First-principles data

We ran PBE+D3(BJ) on In substituting for Cd in a sheet of CdCl2 (25% In) (remark: doubtful) and found that its work function is 5.3 eV. We ran DFT (PBE) on a film, in (100) orientation, of PdSn (about 9 Å thick, with Si for the outermost Sn) and found that its work function is 4.7 eV. We ran r2SCAN meta-GGA on an Al dopant on a Ge site (9-fold site) in Pd₆Ge₂Si [P3, No. 143] (1 in 6) and found that its density of states within about 0.4 eV of the Fermi level is 0.253 states/eV per atom. We ran r2SCAN meta-GGA on a film, in (110) orientation, of TaNbTc₂ (about 9 Å thick) and found that its work function is 4.6 eV. When a film, in (001) orientation, of TaSi₂ (about 8 Å thick) is calculated with DFT (PBEsol), the lattice constant a is 3.256 Å, the mean distance to the nearest neighbour is 2.551 Å and the height between the outermost atoms is 6.355 Å. We ran r²SCAN+D3(BJ) on a neutral In vacancy in InGaS2 [P-6m2] (32-atom cell) (remark: doubtful: the moment doesn't fit the electron count, so bands are partly filled on this k-mesh) and found that its net spin moment of the cell is 0.556 μB and its largest spin moment on one atom is 0.031 μB. When BaTeO₄ [I4₁/a, No. 88] is calculated with DFT (PBEsol) (remark: doubtful), the hole mass (harmonic mean over directions) is 6.512 m_e. We ran DFT-LDA on HfTa₃Si₄ [Pmm2, No. 25] and found that its density of states within about 0.4 eV of the Fermi level is 0.491 states/eV per atom. When the ScInN₂ (112̄0) surface [R3̄m, No. 166] (8.2 Å film) is calculated with r2SCAN meta-GGA, the mean distance to the nearest neighbour is 2.174 Å, the distance between the film's outermost nuclei is 6.455 Å and the shortest distance between two atoms is 2.078 Å. When the GeSiN₂O (001) surface [P2₁, No. 4] (9.6 Å film) is calculated with r²SCAN+D3(BJ)-ATM, the electron affinity is 3.5 eV. When TiTaAl₆ [Cmmm, No. 65] (under +1.5% of biaxial strain in the (001) plane ({110} on the underlying tetragonal axes)) is calculated with DFT (PBEsol), the density of states within about 0.4 eV of the Fermi level is 0.309 states/eV per atom. When the Gd₂O₂Se (101̄1) surface [P3̄m1, No. 164] (12.0 Å film) is calculated with DFT (PBEsol), the largest spin moment on one atom is 6.782 μB. We ran r2SCAN meta-GGA on GeSi9 [I-4] and found that its lattice constant a is 8.632 Å and its lattice constant c is 5.460 Å. We ran PBE+D3(BJ) on the InGaSb₂ (112̄0) surface [P3m1, No. 156] (6.7 Å film) and found that its electron affinity is 4.1 eV. We ran DFT (PBEsol) on the Ge₃Si (112̄0) surface [P3m1, No. 156] (9.9 Å film, hydrogen-capped) and found that its electron affinity is 3.4 eV. We ran r2SCAN meta-GGA on a K dopant on a Cs site in CsHSO₄ [P2₁/c, No. 14] (1 in 4) and found that its lattice constant a is 8.138 Å, its lattice constant b is 5.714 Å, its lattice constant c is 10.82 Å, its mean distance from the doped site to its 12 nearest neighbours is 3.180 Å and its change in volume per atom is -4.108 %. When the fcc In (001) surface (7.2 Å film) is calculated with DFT (PBE) (remark: doubtful), the density of states within about 0.2 eV of the Fermi level is 0.394 states/eV per atom. When the TaWSi₄ (010) surface [Cmmm, No. 65] (4.0 Å film) is calculated with DFT (PBEsol), the theoretical band gap is 0.0 eV. We ran DFT (PBEsol) on the zinc-blende InP (110) surface (12.5 Å film) and found that its electron affinity is 4.1 eV. Experiment gives it an electron affinity of 4.4 eV ((110) face, derived from the photoelectric threshold). When In₂AlP₂As [P3m1, No. 156] is calculated with DFT (PBE), the elastic constant C13 is 32.97 GPa, the elastic constant C33 is 122.2 GPa and the elastic constant C44 is 28.22 GPa. We ran DFT (PBE) on PtAuSn₄ [R3̄m, No. 166] (remark: doubtful) and found that its density of states within about 0.4 eV of the Fermi level is 0.487 states/eV per atom. We ran DFT (PBEsol) on the InAlP₂ (010) surface [Pmc2₁, No. 26] (6.9 Å film) and found that its mean distance to the nearest neighbour is 2.413 Å, its distance between the film's outermost nuclei is 4.963 Å and its shortest distance between two atoms is 2.389 Å. We ran DFT (PBEsol) on Au₂Ag [P3̄m1, No. 164] and found that its energy of formation is 0.0 eV per atom. We ran r2SCAN meta-GGA on a Ti dopant on an Al site in AlBNP [P6̄m2, No. 187] (under +1.5% of biaxial strain in the (0001) plane (on the ordered crystal's own axes), 12.5% Ti) (remark: doubtful: the moment doesn't fit the electron count, so bands are partly filled on this k-mesh) and found that its net spin moment of the cell is 0.574 μB and its largest spin moment on one atom is 0.053 μB. We ran DFT (PBE) on a neutral W vacancy in 2H-WS₂ [P6₃/mmc, No. 194] (under +2.4% of biaxial strain in the (0001) plane, 24-atom cell, W-rich) (remark: doubtful: it includes the strain energy of another functional's geometry) and found that its defect formation energy is 6.1 eV. When orthorhombic MoGe₂ is calculated with PET-MAD-S 1.6 (machine-learned potential), the volume is 16 Å³ per atom. Experiment gives MoGe2 (Pnma) a volume of 15.65 Å³/atom (diffraction). When a Zn dopant on an Al site (next to 10 Al and 3 Co) in Co₂Al₅ [P6₃/mmc, No. 194] (1 in 20) is calculated with r2SCAN meta-GGA (remark: doubtful: the average over energy may be far from the value at the Fermi level itself, and can even change the other way), the density of states within about 0.4 eV of the Fermi level is 0.340 states/eV per atom. When the MgCdZn₂Te₄ (010) surface [Cm, No. 8] (4.5 Å film) is calculated with DFT (PBE), the surface energy is 0.2 J/m². When the Mo₂N (112̄0) surface [R3̄m, No. 166] (4.3 Å film) is calculated with RPBE, the density of states within about 0.2 eV of the Fermi level is 0.804 states/eV per atom. We ran PBE+SOC on a two-dimensional structure of 2H-WTe₂ (4 layers) and found that its electron affinity is 3.7 eV. When a film, in (110) orientation, of AlAs (about 8 Å thick) is calculated with DFT (PBEsol), the electron affinity is 4.4 eV. When the diamond cubic Si (110) surface (3.8 Å film, hydrogen-capped) is calculated with HSE06@PBE, the electron affinity is 2.6 eV.